{"compound": "ZrCo3Ge3", "space_group": "Cmmm", "method": "r2SCAN", "average volume per atom [Å³/atom]": 13.6}
{"compound": "B2 thorium mononitride", "method": "r2SCAN", "average volume per atom [Å³/atom]": 15.4, "experimental value": "ThN (Fm-3m): volume 17.01 Å³/atom (diffraction)"}